Simulation summary

r2SCAN meta-GGA gives orthorhombic ordered Cd$_{0.5}$Zn$_{0.5}$Te (Pna2$_{1}$) (-1.2% [001] uniaxial strain) an atomic volume of 31.5 A^3/atom.
PET-OMat-S (machine-learned potential) predicts that orthorhombic V$_{6}$TaMn (Cmmm) has a bulk modulus K of 182 GPa.
DFT (PBEsol) gives Au3Ni4In2 (C2/m) (-2% biaxial strain in the (001) plane) an atomic volume of 14.3 A^3/atom.
Stillinger-Weber (force field) gives CdHgSSe (P3m1) an atomic volume of 26.4 A^3/atom.
HSE06 hybrid DFT gives tetragonal Cu$_{12}$In$_{3}$Sn (P4/mmm) an average DOS within approximately ±0.4 eV of the Fermi level of 0.239 states/eV per atom.
HISS predicts that triclinic C$_{10}$H$_{3}$Br$_{2}$Cl$_{2}$IN$_{2}$ (P1) (P = 1 GPa) has a calculated E$_{g}$^dir of 4.380 eV and a hole effective mass m$_{h}$* harmonically averaged over directions of 4.942 m0.
HSE06 hybrid DFT predicts that trigonal Ba$_{3}$Mg$_{2}$Cu$_{2}$Bi$_{4}$ (P-3m1) (ε$_{biax}$ = +2% in the (0001) plane, all other strains zero) has a calculated E$_{g}$^dir of 0.395 eV.
WC gives tetragonal Ta$_{5}$Cr$_{3}$ (P4/mmm) (at the lattice parameters of Ta$_{5}$Mo$_{3}$) an average DOS within approximately ±0.2 eV of the Fermi level of 1.266 states/eV per atom.
HSE06 hybrid DFT gives tetragonal LaCoGe (P4/nmm) an average DOS within approximately ±0.2 eV of the Fermi level of 0.351 states/eV per atom, a near-E$_{F}$ spin polarization of -3.75 % and a largest atomic spin magnetic moment of 1.827 Bohr magnetons.
LDA (VWN) gives monoclinic Fe$_{3}$Pt (P2/m) an average DOS within approximately ±0.2 eV of the Fermi level of 0.866 states/eV per atom, an average electron speed at the Fermi level of 3.264 10⁵ m/s, a near-E$_{F}$ spin polarization of -38.54 % and a largest atomic spin magnetic moment of 2.657 Bohr magnetons. When Fe3Pt (Pm-3m) is measured, the ordered moment is 2.7 μB (for Fe).
PET-OMat-S (machine-learned potential) gives trigonal In$_{3}$Ag$_{2}$Co$_{2}$Sb$_{3}$ (P3m1) (-1.2% [1-100] uniaxial strain) an atomic volume of 21.9 A^3/atom.
r2SCAN meta-GGA predicts that monoclinic Ta$_{2}$Al$_{3}$ (C2/m) has an atomic volume of 16.4 A^3/atom.